Computed values

1. chalcopyrite-type ZnGeP2, -1% biaxial strain in the (001) plane: r2SCAN (remark: without LO-TO splitting) highest-frequency Γ mode without LO–TO splitting 399 1/cm [observed: unstrained ZnGeP2 (I-42d): highest zone-centre phonon = 399 cm⁻¹ (optical phonon spectroscopy)]
2. Hg5S2Se2Te (R3m): PET-MAD-S 1.6 (machine-learned potential) (remark: without LO-TO splitting) highest-frequency Γ mode without LO–TO splitting 254 1/cm
3. BaInSiF (P4/nmm): r2SCAN (remark: without LO-TO splitting) highest-frequency Γ mode without LO–TO splitting 286 1/cm
4. TaAu2Cu (P4/mmm, No. 123): PET-OMat-S (machine-learned potential) (remark: without LO-TO splitting) highest-frequency Γ mode without LO–TO splitting 174 1/cm
5. SnCl2 (C2/m): rVV10 (remark: without LO-TO splitting) highest-frequency Γ mode without LO–TO splitting 225 1/cm
6. RbAlPH (P63mc), +3% biaxial strain in the (0001) plane, other dimensions held: PBEsol (remark: without LO-TO splitting) highest-frequency Γ mode without LO–TO splitting 1625 1/cm
7. CaLa2SnO (P4/mmm): PBEsol (remark: without LO-TO splitting) highest-frequency Γ mode without LO–TO splitting 330 1/cm
8. 15R-SiC, +1.6% uniaxial strain along [11-20], other dimensions held: non-SCC DFTB (tight binding) (remark: without LO-TO splitting) highest-frequency Γ mode without LO–TO splitting 785 1/cm [observed: unstrained SiC (15R, R3m): highest zone-centre phonon = 965 cm⁻¹ (Raman)]
9. InTaO4 (F-43m, No. 216): SevenNet-0 (machine-learned potential) (remark: without LO-TO splitting) highest-frequency Γ mode without LO–TO splitting 1015 1/cm [observed: InTaO4 (P2/c): highest zone-centre phonon = 829 cm⁻¹ (powder, Raman scattering)]
10. LaHfNbO6 (P-31c): r2SCAN+D3(BJ)-ATM (remark: without LO-TO splitting) highest-frequency Γ mode without LO–TO splitting 723 1/cm
11. NbHf3C4 (Pmmm): PBEsol (remark: without LO-TO splitting) highest-frequency Γ mode without LO–TO splitting 675 1/cm
12. Mg3Cu2Tl (P4/mmm, No. 123): PBEsol (remark: doubtful: the k-mesh, or the interpolation on it, may be too coarse; without LO-TO splitting) highest-frequency Γ mode without LO–TO splitting 269 1/cm
13. RhCoP (F-43m, No. 216): PBEsol (remark: without LO-TO splitting) highest-frequency Γ mode without LO–TO splitting 374 1/cm
14. LiIr2Ge2 (I4/mmm, No. 139): r2SCAN (remark: without LO-TO splitting) highest-frequency Γ mode without LO–TO splitting 302 1/cm
15. Cu2ZnSnSe3S (Cm), on the lattice of Cu2CdSnSe3S: PBEsol (remark: without LO-TO splitting) highest-frequency Γ mode without LO–TO splitting 277 1/cm
16. In2GaAl2Sb5 (R3m), at 0.5 GPa: GAM (remark: without LO-TO splitting) highest-frequency Γ mode without LO–TO splitting 299 1/cm